Calculated properties

* CoSr2O3 (space group Immm), lattice fixed to that of Ca2CoO3: HSE06 maximum spin magnetic moment on a single atom 0.928 Bohr magnetons
* ULi3O4 (space group I4/mmm), +3% axial strain along [100] at fixed cross-section: HSE06 maximum spin magnetic moment on a single atom 1.076 Bohr magnetons
* Al2MoNaF6 (space group Fm-3m), lattice fixed to that of NaMoTl2F6: MVS maximum spin magnetic moment on a single atom 2.588 Bohr magnetons
* MnC2N2S2 (space group P-1): LDA+U maximum spin magnetic moment on a single atom 4.482 Bohr magnetons [lab value: MnC2N2S2 (C2/m): ordered moment = 4.02 μB (for Mn, 1.5 K, neutron powder diffraction)]
* VSrF6 (space group R-3m), lattice fixed to that of BaVF6: PBEsol maximum spin magnetic moment on a single atom 0.831 Bohr magnetons
* Fr2MoOBr5 (space group I4mm): HLE17 maximum spin magnetic moment on a single atom 0.983 Bohr magnetons
* CuSr2I6 (space group C2/m): HSE06 maximum spin magnetic moment on a single atom 0.438 Bohr magnetons
* CrRbTe2 (space group R3m): optB86b-vdW+U maximum spin magnetic moment on a single atom 3.570 Bohr magnetons
* CoAgCuBr4 (space group I-4), uniaxial [110] strain of -1.5%: LDA maximum spin magnetic moment on a single atom 2.379 Bohr magnetons
* Eu4O4SeS (space group C2/m): HSE06 maximum spin magnetic moment on a single atom 5.971 Bohr magnetons, formation energy referenced to the P-3m1 phases of Eu2O2S and Eu2O2Se 5.201 meV per atom
* VTe2 (space group P-6m2), (0001)-plane biaxial strain: +2%: r2SCAN+rVV10 maximum spin magnetic moment on a single atom 1.343 Bohr magnetons, strain energy per atom 6.678 meV per atom, mean in-plane stress σ∥ (positive = tensile) 1.921 GPa
* ReLi2Cl6 (space group R-3): r2SCAN maximum spin magnetic moment on a single atom 1.903 Bohr magnetons
* AgCuAsO4 (space group I-4), +4.5% shear strain between [100] and [001]: HISS maximum spin magnetic moment on a single atom 0.823 Bohr magnetons, strain energy per atom 1.820 meV per atom, shear stress 0.913 GPa
* Fe2YGeSi (space group I4mm), (001)-plane biaxial strain: -0.75%: r2SCAN+SOC (remark: doubtful: the cells may be in different spin or electronic states, so their differences needn't come from the stated change) maximum spin magnetic moment on a single atom 1.961 Bohr magnetons, max. abs. orbital moment on a single atom 0.048 Bohr magnetons
* RhZnF6 (space group R-3), (0001)-plane biaxial strain: +2.4%: r2SCAN+rVV10 maximum spin magnetic moment on a single atom 0.641 Bohr magnetons
* CuF3 (space group C2/m): PBE0 maximum spin magnetic moment on a single atom 1.282 Bohr magnetons